Q: What does DFT-PBE give for ScNi5 in P6/mmm?
A: The unit-cell parameter a is 4.746 angstrom, the cell length c is 3.964 angstrom, the volumetric mass density is 7.268 g cm⁻³, the average nearest-neighbor distance is 2.446 angstrom, the shortest Sc–X distance (X in the first shell) is 2.740 angstrom and the maximum first-shell bond length around scandium is 3.092 angstrom.
Experiment gives it a = 4.69, c = 3.887 Å (diffraction).

Q: What does DFT-PBEsol give for baddeleyite-type TiO2 in P2_1/c (-0.8% biaxial strain in the (001) plane)?
A: The unit-cell parameter a is 4.745 angstrom, the b lattice parameter is 4.828 angstrom, the cell length c is 5.030 angstrom, the volumetric mass density is 4.670 g cm⁻³, the average nearest-neighbor distance is 1.903 angstrom and the shortest O–X distance (X in the first shell) is 1.860 angstrom.
Measurements on unstrained TiO2 (akaogiite, P21/c) find a density of 4.72 g/cm³.

Task: estimate the DFT-PBEsol result for SnSi3C2Ge2 in Amm2.
Answer: unit-cell parameter a 3.797 angstrom, b lattice parameter 6.357 angstrom, cell length c 10.80 angstrom, volumetric mass density 4.743 g cm⁻³, average nearest-neighbor distance 2.068 angstrom and shortest Si–X distance (X in the first shell) 1.884 angstrom

Q: What does DFT-r2SCAN give for TaTi3Si4 in Pmmm?
A: The unit-cell parameter a is 3.580 angstrom, the b lattice parameter is 4.377 angstrom, the cell length c is 7.551 angstrom, the volumetric mass density is 6.132 g cm⁻³, the average nearest-neighbor distance is 2.595 angstrom and the shortest Ta–X distance (X in the first shell) is 2.624 angstrom.